With r2SCAN, we obtain for Pd2ClF3 (space group P-1, #2) an average volume per atom of 17.6 Å³ per atom.
Calculations on KFeTaN3 (space group Cc) with r2SCAN+rVV10 yield an average volume per atom of 15.0 Å³ per atom.
With r2SCAN+rVV10, we obtain for BeGeF4 (space group P4/n, #85) an average volume per atom of 11.9 Å³ per atom.
Calculations on Rh3GdSi2 (space group P6/mmm, #191) with PBE yield an average volume per atom of 16.3 Å³ per atom.
Calculations on PdTlRb2Cl5 (space group Cmcm, #63) with r2SCAN yield an average volume per atom of 28.6 Å³ per atom.
When Pb2O5S (C2/m) is measured, the volume is 15.61 Å³/atom (diffraction). Calculations on lanarkite (Pb2O5S) with r2SCAN+rVV10 yield an average volume per atom of 15.3 Å³ per atom.
Calculations on CoHf2H5 (space group I4cm, #108) with r2SCAN yield an average volume per atom of 8.1 Å³ per atom.
Calculations on MnKO2 (space group Pmmn, #59) with r2SCANh yield an average volume per atom of 13.1 Å³ per atom.
With PBE, we obtain for Tl2La3Ca3N2 (space group Cmmm, #65) an average volume per atom of 25.8 Å³ per atom.
With r2SCAN, we obtain for PaLuO4 (space group P4/mmm, #123) an average volume per atom of 12.6 Å³ per atom.
With r2SCAN, we obtain for Li2BaF4 (space group I-42d) an average volume per atom of 14.2 Å³ per atom.
In the lab, IrGe (Pnma) shows a volume of 15.37 Å³/atom (diffraction). Calculations on IrGe (space group Pnma, #62) with r2SCAN yield an average volume per atom of 15.6 Å³ per atom.
Calculations on LiVF4 (space group I41md) with r2SCAN+rVV10 yield an average volume per atom of 10.5 Å³ per atom.
With r2SCAN, we obtain for Li2CrN2 (space group P42/nmc) an average volume per atom of 9.4 Å³ per atom.
With r2SCAN, we obtain for Rb2LiAlF6 (space group R-3m) an average volume per atom of 13.5 Å³ per atom.
Calculations on LiMnH3 (space group Pm-3m) with r2SCAN yield an average volume per atom of 8.2 Å³ per atom.